r2SCAN meta-GGA run on SrPtO3 (P6322) (remark: doubtful) finished: CBM effective mass = 1.59 mₑ
HSE06 hybrid DFT run on MgZrMn4 intermetallic (F-43m) finished: electronic density of states near the Fermi level (within about 0.2 eV) = 0.580 states/eV per atom
r2SCAN meta-GGA run on gadolinium scandium oxide (GdScO2) (R-3m) finished: magnetization M = 1.75 μB per atom
PET-MAD-S 1.6 (machine-learned potential) run on PtCuAl6 intermetallic (P4/mmm) finished: ΔH_f = -0.31 eV per atom
PBE0 run on B2 potassium hydride, +2.4% biaxial strain in the (001) plane, other dimensions held (remark: without LO-TO splitting) finished: highest-frequency Γ mode without LO–TO splitting = 358 cm^-1
rVV10 run on HfSnS2Te2 (P3m1), +3% uniaxial strain along [11-20] finished: frequency of the lowest Γ-point optical mode (negative values denote imaginary frequencies) = 12.72 cm^-1
DFT (PBEsol) run on LiO2Cl (C2/c) finished: B_0 = 33 GPa
r2SCAN meta-GGA run on ordered Mg0.4Zn0.6Se0.8Te0.2 (Imm2) (remark: doubtful) finished: directionally averaged hole effective mass (harmonic mean) = 0.672 mₑ
DFT (PBEsol) run on BaMgH2O2At2 (Cm) finished: B_0 = 23 GPa
MACE-MPA-0+D3(BJ) (machine-learned potential) run on YHBrI (P63mc) finished: elastic constant C44 = 6.09 GPa, VRH Poisson's ratio = 0.194
MACE-MPA-0 (machine-learned potential) run on LaPtSbO6 (P312) finished: polycrystalline shear modulus in the Voigt-Reuss-Hill approximation = 44.44 GPa, Hill-averaged Young's modulus = 119.4 GPa, elastic constant C11 = 207.8 GPa, elastic constant C12 = 111.1 GPa, elastic constant C13 = 92.11 GPa, elastic constant C33 = 155.6 GPa
MACE-MPA-0 (machine-learned potential) run on LaPbO2Br (I4mm) finished: polycrystalline shear modulus in the Voigt-Reuss-Hill approximation = 20.37 GPa, Hill-averaged Young's modulus = 51.34 GPa, elastic constant C11 = 98.32 GPa, elastic constant C12 = 36.92 GPa, elastic constant C13 = 13.63 GPa, elastic constant C33 = 39.19 GPa
rVV10 run on InSiTe3 (P-31m), -2.4% uniaxial strain along [1-100] finished: frequency of the lowest Γ-point optical mode (negative values denote imaginary frequencies) = 27.16 cm^-1
DFT (PBEsol) run on NiSi2P3 (Imm2), +3% uniaxial strain along [100], other dimensions held finished: frequency of the lowest Γ-point optical mode (negative values denote imaginary frequencies) = 131.8 cm^-1
PET-OMAD-S (machine-learned potential) run on Tl6WO12 (R-3) finished: frequency of the lowest Γ-point optical mode (negative values denote imaginary frequencies) = -36.81 cm^-1
PBEsol+SOC run on CoPt3 intermetallic (C2/m), +3.6% biaxial strain in the (001) plane, other dimensions held finished: magnetization M = 0.71 μB per atom; vs expt.: unstrained Co0.25Pt0.75 (Pm-3m): saturation moment per atom = 0.7 μB
BLYP run on wurtzite MgSe (P63mc) finished: average volume per atom = 28.3 Å³ per atom
rev-vdW-DF2 run on ScIrSn (F-43m) finished: ΔH_f = -0.71 eV per atom
HSE06 hybrid DFT run on Al3N2Sb (I-4m2) finished: average volume per atom = 15.5 Å³ per atom
r2SCAN meta-GGA run on TiNbCN (P21/m) finished: lattice parameter along the a axis = 5.350 Å, unit-cell edge length b = 3.083 Å, cell parameter along the c axis = 5.363 Å, density = 6.638 g cm⁻³, mean NN distance = 2.157 Å, conventional-cell β = 109.3 deg
DFT (PBEsol) run on ordered Sc0.5Al0.5N (P-3m1) (remark: without LO-TO splitting) finished: highest-frequency Γ mode without LO–TO splitting = 747 cm^-1
AFQMC run on RbH (rubidium hydride) (P63/mmc) finished: E_coh = 1.802 eV per atom; vs expt.: RbH (Fm-3m): cohesive energy = 1.82 eV per atom
r2SCAN meta-GGA run on ordered Ca2NBr0.5I0.5 (R-3m) finished: CBM effective mass = 0.57 mₑ
DFT-LDA run on titanium tin platinum selenide (TiSnPt2Se8) (P2/m) (remark: doubtful: it includes the strain energy of another functional's geometry) finished: ΔH_f = -0.51 eV per atom
PBEsol+D3 run on Mg8SeSTe6 (Pm), +2% uniaxial strain along [010], other dimensions held finished: calculated direct band gap = 2.350 eV
optB88-vdW run on MgBeCd4Se2Te4 (C2), -1% uniaxial strain along [010] finished: calculated direct band gap = 0.872 eV
r2SCAN meta-GGA run on SnCd3STe3 (Pm), on the lattice of SnGe3STe3 finished: electronic density of states near the Fermi level (within about 0.2 eV) = 0.151 states/eV per atom
rMGGAC run on ordered Ba0.5Sr0.5Al2S2Se2 (C222) (remark: doubtful) finished: CBM effective mass = 0.72 mₑ
r2SCAN meta-GGA run on BaMgNF (P4/nmm) (remark: doubtful) finished: directionally averaged hole effective mass (harmonic mean) = 1.847 mₑ
r2SCAN+SOC run on TaRh5 intermetallic (P-62m) finished: average volume per atom = 14.3 Å³ per atom
PET-OMat-S (machine-learned potential) run on LiCuZn2 intermetallic (Immm) finished: polycrystalline shear modulus in the Voigt-Reuss-Hill approximation = 32.77 GPa, Hill-averaged Young's modulus = 86.06 GPa, highest zone-center phonon frequency of the computed cell = 397.5 cm^-1, VRH Poisson's ratio = 0.313, isotropic aggregate V_P = 4.364 km/s, transverse acoustic velocity v_T in polycrystalline form = 2.276 km/s
PET-OMat-S (machine-learned potential) run on WMoSi4 (P4/nmm) finished: polycrystalline shear modulus in the Voigt-Reuss-Hill approximation = 161.9 GPa, Hill-averaged Young's modulus = 386.1 GPa, elastic constant C11 = 374.1 GPa, elastic constant C12 = 133.0 GPa, elastic constant C13 = 99.69 GPa, elastic constant C33 = 473.1 GPa